Simulation summary

Formula  Space group  System  Functional  Theoretical electronic band gap [eV]  experiment
PbF3  Fm-3m  -  r2SCAN meta-GGA  2.42  -
PdPtRhTa  I-4m2  -  PBEsol+DMFT  0.00  -
purple gold (Al2Au)  -  -1% biaxial strain in the (111) plane  r2SCAN-L  0.00  unstrained Al2Au (Fm-3m): band gap = 0 eV (a metal, no gap)
Al4IrTi  Cmmm  -  HSE06 hybrid DFT  0.00  -
AuBa2Cu2  R-3m  -  r2SCAN+SOC  0.00  -
Al3AuSc2  R-3m  -  WC+SOC  0.00  -
AcHgO6I  P312  -  r2SCAN+D3(BJ)  2.09  -
Al4GaPAs4  R3m  -  HSE06 hybrid DFT  2.03  -
ordered Al0.25Ga0.75N  P-43m  -  DFT-LDA  2.53  Al0.25Ga0.75N (alloy, P63mc): band gap = 3.95 eV (film, 106 nm, 300 K, spectroscopic ellipsometry)
ordered Ba0.8Ca0.2Se  R-3m  -  HSE06 hybrid DFT  2.66  -
scheelite-type GeO4Zr  -  -  LAK  4.79  -
Cu4Rh  I4/m  -  DFT (PBEsol)  0.00  -
Cl6InLi2Na  R3  -0.8% biaxial strain in the (10-10) plane  r2SCAN+D3(BJ)  4.40  -
AlB2InP4  Pmm2  at 7.5 GPa  r2SCANh  0.90  -
MnTa2Ti3  R-3m  -  DFT (PBEsol)  0.00  -
LiNbO3-type ZnGeO3  R3c  +2% uniaxial strain along [11-20]  r2SCAN meta-GGA  2.35  -
Ba4GeP  P4/mmm  +1.8% shear strain between [110] and [001]  DFT (PBEsol)  0.00  -
Cd4ZnHgSe6  P1  -  HSE06 hybrid DFT  1.27  -
CaCuSn  P4/nmm  -  HISS  0.00  -
baddeleyite-type O2Ti  -  -  HSE06 hybrid DFT  3.84  O2Ti (anatase, I41/amd): band gap = 3.2 eV
Rh2Cu  I4/mmm  on the lattice of Au2Cu  DFT-LDA  0.00  -
AgIn2Sn  P4mm  -  DFT (PBEsol)  0.00  -
LiO  P-62m  +1% uniaxial strain along [1-100]  optB88-vdW  1.63  unstrained LiO (P63/mmc): optical gap = 3.0 eV (powder, 295 K, UV/Vis diffuse reflectance)
AuCuIn4Sc6  I4/mmm  -  HSE12  0.00  -